Simulation summary

Calculations on PdTiS2 (P-6m2) with OFR2 yield a V/N of 17.5 Å3/atom.

With rVV10, we obtain for CdSnSeTe (P3m1) a V/N of 33.8 Å3/atom.

With PET-OMat-S (machine-learned potential), we obtain for NiPtNb2 (P2_1/m) a V/N of 15.6 Å3/atom.

Calculations on Mn2Np (Fd-3m) with PBEsol (remark: doubtful) yield a V/N of 13.2 Å3/atom.

Calculations on In2B2N3As (Imm2) with PBEsol yield a V/N of 13.1 Å3/atom.

Calculations on RhSbS (Pmn21) (-0.75% uniaxial strain along [100]) with PBEsol yield a V/N of 18.7 Å3/atom.

With r²SCAN, we obtain for V3NbCN3 (P3m1) a V/N of 9.6 Å3/atom.

With PBEsol, we obtain for GeSi3C3 (R3m) (at 2.5 GPa) a V/N of 11.8 Å3/atom.

With r²SCAN, we obtain for MgSrSi (Pnma) (+1% [100] uniaxial strain) a V/N of 25.5 Å3/atom.

With r²SCAN, we obtain for PdLu2BaO5 (P4/mbm) a V/N of 13.4 Å3/atom.

Calculations on SnNiCo2 (P4/mmm) with PBEsol yield a V/N of 12.4 Å3/atom.

Calculations on Ni3B2 (P4/mbm) (P = 6 GPa) with PET-OMat-S (machine-learned potential) yield a V/N of 8.3 Å3/atom.

With r²SCAN, we obtain for BaLi2GeO4 (I-42m) a V/N of 13.0 Å3/atom.

Calculations on MoBaS4 (I4_1/a) ((001) in-plane biaxial strain of +2.4%) with PET-OMat-S (machine-learned potential) yield a V/N of 29.7 Å3/atom.

Calculations on NiGe4 (P3_121) with SevenNet-0 (machine-learned potential) yield a V/N of 17.3 Å3/atom.

With PBEsol, we obtain for Ga3In5P4As4 (Cm) ((010) in-plane biaxial strain of +0.5%) a V/N of 24.8 Å3/atom.

With MACE-MPA-0 (machine-learned potential), we obtain for Mo3WNb3 (Fmm2) a V/N of 16.7 Å3/atom.

With r²SCAN, we obtain for AlTi2C MAX phase (P6_3/mmc) (-2% [0001] uniaxial strain) a V/N of 13.7 Å3/atom.

Calculations on Au6PdHf (C2/m) (C2/m configuration, 50% heteroatomic pairs) with PBEsol yield a V/N of 17.0 Å3/atom.

With MACE-MPA-0 (machine-learned potential), we obtain for Al2GaBP4 (Imm2) a V/N of 18.2 Å3/atom.

Calculations on TiTaV2C4 (C2/m) with PET-OMat-S (machine-learned potential) yield a V/N of 9.9 Å3/atom.

With LDA, we obtain for SnGe12C3 (Pm) a V/N of 18.1 Å3/atom.

With PBEsol, we obtain for Ag7LaO12 (Im-3) a V/N of 12.0 Å3/atom.

With PBEsol, we obtain for BaSnCu2P2 (P-3m1) a V/N of 20.2 Å3/atom.

With PBEsol, we obtain for Ga9Mn3Y (C2/m) (-1.5% [001] uniaxial strain) a V/N of 15.0 Å3/atom.

Calculations on Zr2O (P-3m1) with PBEsol yield a V/N of 15.7 Å3/atom.

With MACE-MPA-0 (machine-learned potential), we obtain for In2NiCu3Au2 (Amm2) a V/N of 15.9 Å3/atom.

With PET-OMAD-S+D3(BJ) (machine-learned potential), we obtain for C13H10N4Te5 (C2) ((010) in-plane biaxial strain of -1.5%) (remark: doubtful: it relaxed to a cell whose proportions differ from the given one's by over 8%) a V/N of 13.3 Å3/atom.

With PBEsol, we obtain for Au2AgPd4 (C2) (Imm2 configuration) a V/N of 15.5 Å3/atom.

Experimentally, AlPO4 (P3121) has a volume of 12.86 Å³/atom (diffraction). With PBEsol, we obtain for AlPO4 (P2_1) a V/N of 15.9 Å3/atom.

With PET-OMat-S (machine-learned potential), we obtain for AlCuTi2 (Pmmm) ((001) in-plane biaxial strain of +3%) a V/N of 15.7 Å3/atom.

With MS2, we obtain for LiO (P6_3/mmc) (B4-type starting model) a V/N of 9.7 Å3/atom.